DFT results

Within PBEsol+DMFT, RuZr (R-3m) is found to have a largest screened d-shell local moment in the paramagnetic phase of 0.051 μ_B, a maximum equal-time d-shell moment of 1.470 μ_B and a ratio of the quasiparticle effective mass to the band mass of 1.066. tetragonal MgCu2SnTe4 (I-42m, tetragonal) was studied in LDA, where its enthalpy of formation equals -0.24 eV atom⁻¹. trigonal Zn5CdTe6 (P31m, trigonal) was studied in LAK (remark: doubtful: it includes the strain energy of another functional's geometry), where its enthalpy of formation equals -0.59 eV atom⁻¹. rhombohedral Sn3NO4F3 (R3, rhombohedral) (external pressure of 10 GPa) was studied in HSE06 (remark: without LO-TO splitting), where its ω_max(Γ) equals 1454 1/cm. Within PBEsol, rhombohedral NaZnSH (R-3m, rhombohedral) (at the lattice parameters of NaZnSeH) (remark: without LO-TO splitting) is found to have an ω_max(Γ) of 1573 1/cm. Within HSE06, trigonal BaY2S3 (P-3m1, trigonal) is found to have a calculated energy gap of 0.00 eV. Experiment gives Zn0.6Mg0.4O (alloy, wurtzite, P63mc) an optical gap of 4.35 eV (film, 298 K, approximate, excitonic absorption edge, barrier layers, optical transmittance). tetragonal Mg2Zn3O5 (I-4m2, tetragonal) was studied in mBJ, where its calculated energy gap equals 3.18 eV. Within BEEF-vdW, tetragonal Zr2MoPd (P4/mmm, tetragonal) is found to have a calculated energy gap of 0.00 eV. Nb4CN3 (Pmm2) was studied in r2SCAN, where its electron-phonon resistivity at 300 K equals 24.7 μΩ cm. half-Heusler HfIrBi (F-43m, cubic) was studied in LDA, where its cell volume per atom equals 21.1 Å³ per atom. Within PBEsol, Pd5SnP (P4/mmm) is found to have an electron-phonon resistivity at 300 K of 18.2 μΩ cm. Within GW (G0W0 from r2SCAN), monoclinic HfZr3N4Se2 (Cm, monoclinic) is found to have a calculated energy gap of 1.05 eV. Within vdW-DF2, trigonal MgZn3Se2Te2 (P3m1, trigonal) (-1.2% biaxial strain parallel to (0001)) is found to have a cell volume per atom of 29.3 Å³ per atom. monoclinic GaBrI2 (C2/m, monoclinic) was studied in LDA, where its conduction-band effective mass equals 0.38 m_0. orthorhombic GeHfO4 (C2221, orthorhombic) was studied in r2SCAN (remark: doubtful), where its hole eff. mass (directional harmonic avg.) equals 2.655 m_0. Measurements on unstrained HgTe (F-43m) find a volume of 33.50 Å³/atom (diffraction). HgTe (F-43m) (+1% uniaxial strain along [111]) was studied in r2SCAN, where its cell volume per atom equals 35.7 Å³ per atom. Within WC, trigonal Hf2Ti2C (P-3m1, trigonal) (remark: doubtful: it includes the strain energy of another functional's geometry) is found to have an enthalpy of formation of -0.32 eV atom⁻¹. orthorhombic Mg3Hf2ZrIr3In3 (Imm2, orthorhombic) was studied in r2SCAN (remark: doubtful), where its hole eff. mass (directional harmonic avg.) equals 0.544 m_0. trigonal NiAg3In2 (P-3m1, trigonal) was studied in PBEsol, where its electronic DOS in a window of about ±0.2 eV centered on the Fermi energy equals 0.329 states/eV per atom. CuSnS3 (R-3) (-1.5% uniaxial strain along [0001]) was studied in r2SCAN+D3(BJ) (remark: without LO-TO splitting), where its ω_max(Γ) equals 351 1/cm. orthorhombic Mg3MoW2Rh6 (Cmmm, orthorhombic) was studied in r2SCAN, where its Mo–neighbour distance averaged over the 12 closest atoms equals 2.736 Å. Within HSE06, tetragonal Zn2MgAl2 (I4/mmm, tetragonal) is found to have a calculated energy gap of 0.00 eV. Within HSE06, trigonal MgInP (P3m1, trigonal) (remark: doubtful: it includes the strain energy of another functional's geometry) is found to have an enthalpy of formation of -0.28 eV atom⁻¹. MgLaPd2Ge2 (P-3m1) was studied in SevenNet-l3i5 (machine-learned potential), where its bulk modulus equals 89 GPa.